## BaPbZr2O6 (Pmm2)
PBE results
volume: 15.1 Å³/atom

## wurtzite InSb
PBE results
volume: 36.5 Å³/atom
observed: InSb (F-43m): volume = 34.12 Å³/atom (diffraction)

## ordered Ge0.5Si2.5N4 (I-4), biaxial ε∥ = +3%, (001) plane
PBE results
volume: 10.3 Å³/atom

## hexagonal Co2Ge (P63/mmc)
PET-MAD-S 1.6 (machine-learned potential) results
volume: 11.1 Å³/atom

## Sn2ScIn (Fm-3m)
PET-OMAD-S (machine-learned potential) results
volume: 24.6 Å³/atom

## La2ScAlO6 (P4/mmm), at 1.5 GPa
LDA results
volume: 11.6 Å³/atom

## Sc3InAl3N7 (I4mm)
PBEsol results
volume: 10.3 Å³/atom

## orthorhombic tridymite (SiO2) (C2221)
r2SCAN results
volume: 14.9 Å³/atom
observed: volume = 15.08 Å³/atom (diffraction)

## ZrNb2TiSi4 (Pmm2), at 2.5 GPa
PET-OMat-S (machine-learned potential) results
remark: doubtful: the cell's symmetry or starting geometry may have kept it from a lower structure
volume: 16.0 Å³/atom

## wurtzite AlP (P63mc), +2% uniaxial strain along [1-100]
BLYP results
volume: 22.3 Å³/atom

## ordered MgSe0.4Te0.6 (I-4m2)
PET-OMAD-S (machine-learned potential) results
volume: 30.3 Å³/atom

## TaNbMo2P4 (Imm2), -1.6% biaxial strain in the (100) plane
PET-OMat-S (machine-learned potential) results
volume: 15.0 Å³/atom

## Sr2ZrNbO6 (P4/mmm), at 4 GPa
PBE results
volume: 13.6 Å³/atom

## IrHf2VO8 (Cmm2)
MACE-MPA-0 (machine-learned potential) results
volume: 11.8 Å³/atom

## ordered Mg0.5Zn0.5O (Pmmn), biaxial ε∥ = +2%, (010) plane
rigid-ion Morse (force field) results
volume: 9.5 Å³/atom

## Li3N (P6/mmm), -1% biaxial strain in the (0001) plane
SevenNet-l3i5+D3(BJ) (machine-learned potential) results
volume: 10.4 Å³/atom
observed: unstrained Li3N (P6/mmm): volume = 11.36 Å³/atom (diffraction)

## Mn3Ga (Pm-3n)
PBEsol results
volume: 11.1 Å³/atom

## ordered Ge0.75Si0.25O2 (R-3)
PBEsol results
volume: 8.3 Å³/atom

## KZn4AsO3 (P-6m2)
PBE results
volume: 17.1 Å³/atom

## Sr2BiNbO6 (P4/mmm)
PBE results
volume: 15.8 Å³/atom

## FeNi4 (C2/m), +1.6% uniaxial strain along [100]
PBE results
volume: 11.1 Å³/atom

## Mo3Re (P4/mmm)
rSCAN results
volume: 15.4 Å³/atom

## ReIrCu2N6 (R-3), at 12 GPa
LDA results
volume: 9.5 Å³/atom

## BiSbSTe2 (R3m)
LDA results
volume: 29.0 Å³/atom

## MnFe2Ni9 (Cmmm)
PET-OMat-S (machine-learned potential) results
volume: 11.1 Å³/atom

## WMo2TiSe8 (P-6m2)
GFN1-xTB (tight binding) results
volume: 19.5 Å³/atom

## ordered InP0.5As0.5 (Pmm2), biaxial ε∥ = +3%, (001) plane
GFN1-xTB (tight binding) results
volume: 27.8 Å³/atom

## CuCrTe2 (P-4m2), uniaxial [100] strain of -1%
LDA results
volume: 25.7 Å³/atom

## ordered Ge0.5Si0.5O2 (P63), at 9 GPa
WC results
volume: 14.4 Å³/atom

## ScAgO3 (P63cm), at 2 GPa
PET-OMAD-S (machine-learned potential) results
volume: 12.0 Å³/atom

## TaW2Mo2 (Cm)
PET-MAD-S 1.6 (machine-learned potential) results
volume: 16.2 Å³/atom

## Be12Co (I4/mmm), -0.5% biaxial strain in the (001) plane
WC results
volume: 7.7 Å³/atom